PET-MAD-S 1.6 (machine-learned potential) run on PtRh2Cd (Cmmm) finished: mean atomic volume = 15.2 Å3/atom
hybrid DFT (HSE06) run on MgRh2NiC (P4/mmm) finished: mean atomic volume = 12.2 Å3/atom
PET-OMat-S (machine-learned potential) run on TaTi3C2N2 (P-6m2) finished: mean atomic volume = 10.2 Å3/atom
SevenNet-l3i5 (machine-learned potential) run on SrAuIn2Ge (I4mm) finished: mean atomic volume = 25.5 Å3/atom
DFT (LDA) run on S (Cmme), at 0.5 GPa finished: mean atomic volume = 21.0 Å3/atom; vs observed: S (Fddd) at ambient pressure: volume 25.76 Å³/atom (298 K, diffraction)
optPBE-vdW run on HfFeS2 (P-31m) (remark: not the ground state) finished: mean atomic volume = 16.4 Å3/atom
DFT (r2SCAN) run on Zr2Si (P63/mmc) finished: mean atomic volume = 18.9 Å3/atom; vs observed: Zr2Si (I4/mcm): volume 19.29 Å³/atom (diffraction)
CHGNet 0.3.0+D3(BJ) (machine-learned potential) run on black orthorhombic CsPbI3, -0.8% uniaxial strain along [100] finished: mean atomic volume = 44.1 Å3/atom; vs observed: unstrained CsPbI3 (Pnma): volume 47.46 Å³/atom (295 K, diffraction)
DFT (r2SCAN) run on Cu2Co2PtNi (P4/mmm), +1% biaxial strain in the (001) plane finished: mean atomic volume = 12.0 Å3/atom
hybrid DFT (HSE06) run on Nb3Sb (Pm-3n) finished: mean atomic volume = 18.1 Å3/atom; vs observed: volume 18.19 Å³/atom (diffraction)
PET-OMAD-S (machine-learned potential) run on alpha-Li2O, +1.6% uniaxial strain along [110] finished: mean atomic volume = 8.1 Å3/atom; vs observed: unstrained Li2O (Fm-3m): volume 8.22 Å³/atom (diffraction)
DFT (PBEsol) run on Cs2MgCdAs2 (P-4m2) finished: mean atomic volume = 30.3 Å3/atom
SCAN+rVV10 run on VAl5 (P6322) finished: mean atomic volume = 14.9 Å3/atom
AM05 run on RbCu3O2 (P-3m1) finished: mean atomic volume = 19.5 Å3/atom
DFT (r2SCAN) run on Co2NiAl (P4/mmm) finished: mean atomic volume = 11.2 Å3/atom
r²SCAN+SOC run on Mg5PdSn (P4/mmm) finished: mean atomic volume = 21.1 Å3/atom
DFT (PBEsol) run on TaPt2Ag (P4/mmm) finished: mean atomic volume = 16.0 Å3/atom
DFT (PBEsol) run on YInSSe (R3m) finished: mean atomic volume = 26.1 Å3/atom
MACE-MPA-0 (machine-learned potential) run on Nb3WMo4 (P4/mmm) finished: mean atomic volume = 16.6 Å3/atom
DFT (r2SCAN) run on Ba2PbF6 (Immm), +0.8% biaxial strain in the (010) plane finished: mean atomic volume = 19.1 Å3/atom
hybrid DFT (HSE06) run on W2CuPd3 (Pmm2) finished: mean atomic volume = 14.4 Å3/atom
DFT (LDA) run on MgZnS2 (R-3m) finished: mean atomic volume = 22.1 Å3/atom
r²SCAN+D3(BJ)+SOC run on AuHg2GaS4 (I-42m) finished: mean atomic volume = 23.0 Å3/atom
DFT (r2SCAN) run on CsYMgSe3 (Cmcm) finished: mean atomic volume = 31.9 Å3/atom